First-principles data

Task: estimate the DFT-r2SCAN result for FeIr$_5$ (space group Cmmm).
Answer: ΔH$_f$ -0.1 eV atom⁻¹

Q: What does DFT-r2SCAN give for V$_6$IrAs (space group Pm$\bar{3}$)?
A: The total magnetic moment per atom is 0.0 μB per atom.

Task: estimate the DFT-r2SCAN result for a (11$\bar{2}$6)-oriented ErZr$_2$Fe$_9$ surface (space group R$\bar{3}$m).
Answer: specific surface energy 2.2 J m-2

Q: What does RPBE give for AuCu3-type UIr$_3$ (compare: elements)?
A: The volume calculated with the RPBE functional is 16.79 Å^3/atom, the formation energy computed using the RPBE functional is -0.643 eV atom⁻¹ and the highest RPBE on-site magnetic moment is 0.00 μB.
Measurements on it find a volume of 16.45 Å³/atom (diffraction).

Q: What does r²SCAN+rVV10 give for MgCdGe2As4 (space group I-4)?
A: The modulus of rigidity (G) is 30 GPa and the Young's modulus (Y) is 77 GPa.

Q: What does DFT-HSE06 give for GaGeSbO6 (space group P42nm)?
A: The total magnetic moment per atom is 0.0 μB per atom.

Task: estimate the DFT-r2SCAN result for Fe3Ir13 (space group Amm2).
Answer: bulk modulus K 320 GPa

Q: What does DFT-r2SCAN give for a (1 1 3)-oriented ZrMoAl$_6$ surface (space group P4/mmm)?
A: The specific surface energy is 1.7 J m-2.

Task: estimate the vdW-DF-cx result for Bi$_2$SnTe$_4$ (space group R$\bar{3}$m).
Answer: vacuum-level shift from one side of a freestanding layer to the other 0.00 eV

Task: estimate the DFT-r2SCAN result for the (113) surface of TcFe8 (space group Fmmm).
Answer: specific surface energy 2.6 J m-2

Task: estimate the GW (G0W0 from r²SCAN) result for SmHfF$_7$ (space group P2$_1$) (remark: 4f levels left out).
Answer: calculated bandgap energy 11.5 eV

Task: estimate the rev-vdW-DF2 result for TlScO$_2$ (space group Pmmn).
Answer: total magnetic moment per atom 0.0 μB per atom

Task: estimate the DFT-r2SCAN result for TaAuBe (space group Pnma).
Answer: crystal density 15.24 g cm⁻³, decomposition energy ΔE$_d$ (compound minus competing phases) 46 meV atom⁻¹, cohesion energy 5.28 eV atom⁻¹ and total DOS at the Fermi energy 0.30 per eV per atom

Q: What does r²SCAN, with faces that a learned potential relaxed and DFT didn't give for Ba$_2$V$_2$O$_7$ (space group P$\bar{1}$)?
A: The E$_f$ (5 nm NP, from slabs relaxed by MLIP, not DFT) is -2.969 eV atom⁻¹.

Task: estimate the DFT-r2SCAN result for the Be interstitial in YHfN$_2$ (space group R$\bar{3}$m).
Answer: interstitial beryllium binding energy -4.43 eV, relaxation volume of one Be interstitial 8.5 Å3 and change in the cell's net magnetic moment due to a single beryllium interstitial 0.00 μB

Task: estimate the the study of adsorption in HSE06 (starting from r²SCAN+rVV10's structures) result for a (1 1 0)-oriented Ba$_4$SbAsO surface (space group I4mm).
Answer: CO adsorption energy (HSE06) -1.03 eV

Q: What does r²SCAN+rVV10 give for Cs$_3$Te$_{22}$ (space group I4/m)?
A: The ΔH$_f$ is -0.3 eV atom⁻¹.

Q: What does DFT-r2SCAN give for Rh3PtH (space group Pm-3m)?
A: The modulus of rigidity (G) is 107 GPa and the Young's modulus (Y) is 284 GPa.

Task: estimate the r²SCAN+U+rVV10 result for a (1 0 0)-oriented II-Ni$_4$Nb$_2$O$_9$ surface.
Answer: ionisation energy 6.0 eV

Q: What does DFT-r2SCAN give for Nb$_{15}$C$_8$Sb (space group Cm)?
A: The crystal density is 7.82 g cm⁻³, the decomposition energy ΔE$_d$ (compound minus competing phases) is 150 meV atom⁻¹, the cohesion energy is 7.12 eV atom⁻¹ and the total DOS at the Fermi energy is 0.29 per eV per atom.

Task: estimate the the study of a defect in DD-RSH-CAM (with r²SCAN's lattice and size correction) result for a Cr-for-Ti substitution in Ti$_2$Sn$_3$O$_{10}$ (space group Cmm2).
Answer: depth of the defect donor level below the conduction band edge (DD-RSH-CAM functional) 3.44 eV, E$_A$ − E$_{VBM}$ of the defect (DD-RSH-CAM) 1.39 eV and depth of the deepest CTL from the closest band edge (DD-RSH-CAM functional) 1.55 eV

Task: estimate the DFT-r2SCAN result for the (210) surface of KPaO3 (space group Pm-3m).
Answer: specific surface energy 1.1 J m-2

Task: estimate the DFT-r2SCAN result for TaAlGe (space group Fdd2).
Answer: volume per atom 16 Å^3/atom

Task: estimate the HSEsol result for chalcopyrite MgSnSb$_2$.
Answer: calculated bandgap energy 1.1 eV